Simulation summary

| formula | symmetry | case | method | remark | result | experimental value |
|---|---|---|---|---|---|---|
| Hg₃AlCl₄ | P-1, triclinic | - | r2SCAN+D4 | - | volume 27.4 Å³/atom | - |
| CaLaVTcO₆ | Pc, monoclinic | - | r2SCAN+U | - | volume 11.9 Å³/atom | - |
| TlSnSbO₆ | P-42₁m, tetragonal | - | r2SCAN+rVV10 | - | net spin moment 0.00 μB/atom | - |
| BaCoF₄ | Cmc2₁, orthorhombic | - | DFT (PBE) | - | E_f -2.81 eV atom⁻¹ | - |
| Fe3CoPt | Pnma | - | DFT (PBE) | - | volume 12.7 Å³/atom | - |
| Ir5Pd2P3 | Cmcm | - | r2SCAN meta-GGA | - | net spin moment 0.00 μB/atom | - |
| BaMn₅O₆ | P31m, trigonal | - | r2SCAN+U | - | net spin moment 0.00 μB/atom | - |
| Li₂TiO₃ | C2/m, monoclinic | - | HSE06 hybrid DFT | - | theoretical energy band gap 4.72 eV | - |
| Li₃NbO₄ | I-42m, tetragonal | - | r2SCAN meta-GGA | - | density 3.26 g cm⁻³; decomposition energy (negative if stable) 47 meV atom⁻¹; atomisation energy per atom 5.40 eV atom⁻¹ | - |
| Cs₂Co₂O₅ | Cmcm, orthorhombic | - | r2SCAN+U | - | largest atomic magnetic moment 2.80 Bohr magnetons; μ_0M_s 0.00 T; lowest energy among non-FM spin configurations, referenced to FM -373 meV per magnetic atom | - |
| MnCr₂S₄ | Pm, monoclinic | - | r2SCAN meta-GGA | - | volume 18.0 Å³/atom | MnCr2S4 (Fd-3m): volume = 18.45 Å³/atom (diffraction) |
| CsAlF₄ | P-62m, hexagonal | - | r2SCAN meta-GGA | - | density 4.08 g cm⁻³; decomposition energy (negative if stable) -15 meV atom⁻¹; atomisation energy per atom 4.94 eV atom⁻¹ | - |
| Fe₇Co | Im-3m, cubic | - | r2SCAN meta-GGA | - | E_f -0.06 eV atom⁻¹ | - |
| BaMgP2Se6 | P312 | - | PBE+D3 | - | density 4.04 g cm⁻³ | - |
| Ga₂B₃P₅O₂₀ | C2, monoclinic | - | G0W0 from r2SCAN | - | theoretical difference between the direct and fundamental G0W0 band gaps without excitonic effects 0.04 eV | - |
| Cs₂AgLaCl₆ | Fm-3m, cubic | - | DD-r2SCANH with spin-orbit coupling | - | offset of the lowest direct gap above the band gap computed with DD-r²SCANH 0.25 eV | - |
| Tl₂Cr₃F₉ | P1, triclinic | - | r2SCAN+U | - | largest atomic magnetic moment 3.08 Bohr magnetons; μ_0M_s 0.00 T; lowest energy among non-FM spin configurations, referenced to FM -2 meV per magnetic atom | - |
| ordered In₀.₅Al₀.₅As | R3m, rhombohedral | - | r2SCAN meta-GGA | - | density 4.74 g cm⁻³; decomposition energy (negative if stable) 27 meV atom⁻¹; atomisation energy per atom 3.41 eV atom⁻¹ | - |
| KF·5H₂O | P1, triclinic | spin polarisation off | r2SCAN+rVV10 | - | density 1.98 g cm⁻³; atomisation energy per atom 3.59 eV atom⁻¹ | - |
| M-NdTaO₄ | - | - | r2SCAN meta-GGA | 4f levels left out | theoretical energy band gap 4.58 eV | - |
| CdAu₂O₄ | I4₁/a, tetragonal | - | HSE06 hybrid DFT | - | theoretical energy band gap 2.98 eV | - |
| Ni2ZnGe | Fm-3m | - | DFT (PBE) | - | E_f -0.23 eV atom⁻¹ | - |
| BaTbAgS₃ | C2/m, monoclinic | - | HSE06 hybrid DFT | 4f levels left out | theoretical energy band gap 1.77 eV | - |
| chalcopyrite LiInSe2 | I-42d | - | DFT (PBE) | - | theoretical smallest valence-to-conduction band separation at the same k-point 1.57 eV | LiInSe2 (Pna21): band gap = 2.86 eV |
| Rb2LiEuCl6 | Fm-3m | - | r2SCAN meta-GGA | the magnetic order is undecided | net spin moment 0.60 μB/atom | - |
| FeHfTe | P-3m1, trigonal | spin polarisation off | r2SCAN+rVV10 | - | volume 21.4 Å³/atom | - |
| CsPd3TlPb4 | P6/mmm | - | r2SCAN meta-GGA | - | volume 30.4 Å³/atom | - |
| LaEuScZrO₆ | P2₁, monoclinic | - | r2SCAN meta-GGA | the magnetic order is undecided | net spin moment 0.70 μB/atom | - |
| AsTeI | C2/m, monoclinic | - | r2SCAN+rVV10 | - | theoretical energy band gap 0.66 eV | - |
| LiCoCrF₆ | P4₂nm, tetragonal | - | r2SCAN+U | - | volume 10.9 Å³/atom | - |
| Fe9MoO16 | P3m1 | - | r2SCAN+U | - | volume 11.0 Å³/atom | - |
| ScHfTi₂N₅ | Cm, monoclinic | - | HSE06 hybrid DFT | - | theoretical energy band gap 1.69 eV | - |